Simulation summary

* Th2S3-type dititanium trioxide: PBE shear modulus 145 GPa, Young's modulus 360 GPa; vs observed: Ti2O3 (α-Al2O3 type, R-3c): shear modulus 94.51 GPa (296 K, Hill average of single-crystal constants, ultrasonic pulse)
* Cs2PtCl2F4 (space group I4/mmm): r2SCAN+rVV10 energy of formation -2.14 eV/atom
* W2Mn3B5 (space group Amm2): r2SCAN energy of formation -0.42 eV/atom
* ilmenite iron titanium trioxide: r2SCAN+rVV10 theoretical least direct gap 0.17 eV
* Zr3Mo2Ga3B (space group P63/mcm): r2SCAN theoretical band gap 0.00 eV
* BeFe2Se4 (space group I-4): r2SCAN+rVV10 largest atomic moment 3.45 μB, magnetisation 0.00 T, lead of parallel spins over the best other order -453 meV per magnetic atom
* Ti2Fe3Al (space group P63/mmc): r2SCAN energy of formation -0.31 eV/atom
* MnSiB (space group Cmcm): r2SCAN net moment 0.00 μB/atom
* NaNiTiCl7 (space group C2/m): PBE largest atomic moment 1.44 μB, magnetisation 0.04 T, lead of parallel spins over the best other order 5 meV per magnetic atom
* (POCl3)(Cl2) (space group Pc): r2SCAN+D4 net moment 0.00 μB/atom
* zinc indium telluride (space group I-4): r2SCANh theoretical band gap 1.85 eV; vs observed: band gap 1.4 eV (roughly, a direct gap, at an unstated temperature, by optical absorption)
* Mg3MnSe4 (space group P-4m2): r2SCAN+rVV10 bulk modulus 52 GPa
* Co2FeTiS4 (space group Cm): r2SCAN largest atomic moment 3.19 μB, magnetisation 0.00 T
* beryllium carbonate (space group P3121): r2SCAN0 volume 8.5 Å³/atom
* copper dinitrate (space group C2/c): constrained RPA (on PBEsol's bands without spin) repulsion U in the frontier d bands by constrained RPA 3.9 eV, ratio U/W of the frontier d bands by constrained RPA 2.94, ratio of the cost of moving an electron between two ions to its orbitals' spread by hopping 3.13
* pyroxene NaMnGe2O6: r2SCAN+U+rVV10 theoretical least direct gap 1.24 eV
* gadolinium sesquichloride (space group C2/m): PBE largest atomic moment 6.93 μB, magnetisation 0.00 T, lead of parallel spins over the best other order -3 meV per magnetic atom; vs observed: Gd2Cl3 (phase not stated): ordered moment 5.5 μB (single crystal, for Gd, Gd1 site (octahedra bases), not saturated at 14.5 K, neutron diffraction)
* KPt2Te2 (space group I4/mmm): PBE energy of formation -0.33 eV/atom
* Cs2AgMgF6 (space group P4/mmm): r2SCAN largest atomic moment 0.30 μB, magnetisation 0.00 T, lead of parallel spins over the best other order -20 meV per magnetic atom
* CsLuF4 (space group Fmmm): r2SCAN volume 17.7 Å³/atom
* Sc2NpSe6 (space group Cmcm): r2SCAN energy of formation -1.55 eV/atom
* Ba3BiI3 (space group Pm-3m): PBE volume 50.9 Å³/atom
* LaCo2As2 (space group I4/mmm): PBE energy of formation -0.75 eV/atom
* LiFeRh2 (space group Fm-3m): PBE net moment 0.00 μB/atom